[VASP (PBEsol with hybrid band edges)] WS2 with 30% WSe2, doped with 10^20.6 cm⁻³ Ta, grown at 1100 °C with anion share 0.7 (remark: in holes, at the solubility limit): base-10 logarithm of the doping limit per cm³ = 20.66
[VASP (PBE)] Si-polar 3C-SiC(111) surface with a mixed 2:1 F/Cl termination: E_graft = -0.929 eV per site, IP = 7.58 eV
[r²SCAN+rVV10] Zr11Te8(102) surface (space group P2/m): surface energy σ = 1.09 J m-2
[r²SCAN] TiN: the TiN(001) surface with 2 Al added and 1 N removed, structure 2fc3dc: energy relative to the initial configuration = -0.65 eV
[PET-MAD (on structures that it relaxed, not DFT)] Ni2Pd2Bi3Sb (space group Pmm2), (001) surface: H2 dissociation barrier starting from the gas-phase molecule, with energies and relaxed structures from a machine-learned interatomic potential = 0.00 eV
[GGA-PBE] MgCu2 (space group Fd-3m): formation energy = -0.15 eV per atom; vs experimental value: formation enthalpy = -35 kJ/mol (by solution calorimetry in liquid aluminium)
[r²SCAN+rVV10] scheelite-type yttrium orthovanadate: formation energy = -3.33 eV per atom
[r²SCAN] SrLa2Cu2O6 (space group I4/mmm), O(i): binding energy (BE) of one additional O atom = 0.90 eV, ΔV on adding one O atom = 6.5 Å³, M_tot(host cell + one O atom) − M_tot(host cell) = 0.00 Bohr magnetons, magnitude of the relaxation volume of a single O interstitial = 6.5 Å³
[r²SCAN] rubidium molybdate (space group P2_1/c): formation energy = -2.27 eV per atom; vs experimental value: Rb2MoO4 (C2/m): formation enthalpy = -1493.7 kJ/mol
[HSE] BaAgSF (space group Cmme): computed smallest valence-to-conduction band separation at the same k-point = 3.17 eV
[r²SCAN] samarium orthoaluminate (space group Imma): mean atomic volume = 10.4 A^3/atom; vs experimental value: SmAlO3 (Pnma): volume = 10.46 Å³/atom (diffraction)
[r²SCAN] Zr2Cu3P4 (space group Pm): mean atomic volume = 16.6 A^3/atom
[GGA-PBE] GdScPd (space group P-62m): highest magnetic moment on any atom = 7.05 Bohr magnetons, magnetic polarization J = 1.26 T, magnitude of the spin polarisation P at the Fermi energy = 17 %, magnetic energy difference ΔE = E_other − E_FM (lowest-energy other order) = 4 meV per magnetic atom
[r²SCAN] HfPtAl (space group P-62m): formation energy = -1.11 eV per atom
[our DFT code (r²SCAN)] ZnTe, doped with 10^18.3 cm⁻³ Li, grown at 1000 °C with anion share 0.55 and 10^0 bar of hydrogen, annealed at 450 °C: log₁₀(p/cm⁻³) = 18.77, log10 of the compensating charge density in cm⁻³ = 15.38, log10 of the solubility limit in cm⁻³ = 20.60, dopant chemical potential relative to saturation = -0.773 eV
[r²SCAN] Ti2SnC MAX phase (space group P63/mmc): net magnetic moment μ = 0.00 Bohr magnetons per atom